DFT results

r²SCAN gives InSbP2O8 (C2/m) a volume of 14.8 Å³ per atom.
r²SCAN predicts that Cu<sub>4</sub>Ti<sub>3</sub> (I4/mmm) has a volume of 13.8 Å³ per atom. Experimentally, it has a volume of 13.86 Å³/atom (diffraction).
PBEsol predicts that Ge2HgS2Te (P-3m1) (at 4.5 GPa) has a volume of 20.3 Å³ per atom.
r²SCAN gives Sc<sub>3</sub>InO<sub>6</sub> (Cm) a volume of 12.4 Å³ per atom.
HSE06 predicts that zinc monoxide (ZnO) (R3m) ((10-10) biaxial strain, ε = -2%) has a volume of 11.8 Å³ per atom. Experiment gives unstrained ZnO (P63mc) a volume of 11.90 Å³/atom (293 K, diffraction).
PBEsol gives CaCoC (P4/nmm) a volume of 15.1 Å³ per atom.
PBEsol gives TiHfSiGe (P2<sub>1</sub>/m) ((001) biaxial strain, ε = +1.6%) a volume of 16.4 Å³ per atom.
PET-OMat-S+D3(BJ) (machine-learned potential) predicts that Li7BiO6 (R3) has a volume of 9.7 Å³ per atom.